DFT results

Task: estimate the DFT-r2SCAN result for SrAl$_{2}$O$_{4}$ (P2$_{1}$/m).
Answer: formation energy -3.32 eV/atom
In the lab, SrAl2O4 (P21) shows a formation enthalpy of -2340.5 kJ/mol (298 K).

Task: estimate the MACE-MPA-0 (machine-learned potential) result for Ta$_{3}$Co$_{2}$ (I4/mmm).
Answer: lowest optical phonon at the zone centre (negative if imaginary) 79.91 cm⁻¹

Q: What does r2SCAN+D3(BJ) give for C$_{22}$H$_{14}$N$_{2}$O$_{2}$S (C2/c) ((100) in-plane biaxial strain of +0.8%) (remark: doubtful)?
A: The electron effective mass is 3.90 m_e.

Q: What does r2SCAN+D3(BJ) give for C$_{8}$H$_{5}$ClN$_{4}$ (P$\bar{1}$) (remark: doubtful: two programs disagree under rVV10)?
A: The lattice constant a is 3.690 Å.
Experimentally, it has a = 3.755, b = 10.098, c = 11.314 Å (187 K, X-ray diffraction, on the paper's own axes).

Task: estimate the DFT-PBEsol result for LiGeBiS$_{3}$ (P3m1).
Answer: hole mass (harmonic mean over directions) 1.144 m_e, shear modulus (Hill average) 28.31 GPa, Young's modulus (Hill average) 71.41 GPa, elastic constant C11 100.1 GPa and elastic constant C12 33.35 GPa

Task: estimate the MACE-MPA-0 (machine-learned potential) result for Ru$_{3}$Ir$_{2}$Ni$_{2}$ (R$\bar{3}$m) ((10$\bar{1}$0) in-plane biaxial strain of +2%).
Answer: volume 13.8 Å³/atom

Task: estimate the DFT-r2SCAN result for Nb$_{3}$Ru$_{4}$Ge$_{4}$ (Immm).
Answer: formation energy -0.30 eV/atom

Q: What does PET-OMat-S (machine-learned potential) give for Pb3P4 (P-43m)?
A: The longitudinal speed of sound in a polycrystal is 3.004 km/s, the transverse speed of sound in a polycrystal is 1.760 km/s and the elastic Debye temperature is 190.8 K.

Q: What does DFT-PBEsol give for La$_{3}$CuTiS$_{7}$ (P6$_{3}$)?
A: The shear modulus (Hill average) is 30.81 GPa, the Young's modulus (Hill average) is 80.01 GPa, the elastic constant C11 is 112.2 GPa, the elastic constant C12 is 40.55 GPa and the elastic constant C13 is 49.86 GPa.

Q: What does SCAN give for fct FePt?
A: The volume is 13.5 Å³/atom.
When FePt (P4/mmm) is measured, the volume is 13.80 Å³/atom (diffraction).

Task: estimate the r2SCAN-L result for Cu3TeF8 (C222) (remark: doubtful: it includes the strain energy of another functional's geometry).
Answer: formation energy -1.52 eV/atom

Task: estimate the DFT-HSE06 result for Ti2CuAl3 (P63/mmc).
Answer: calculated band gap 0.00 eV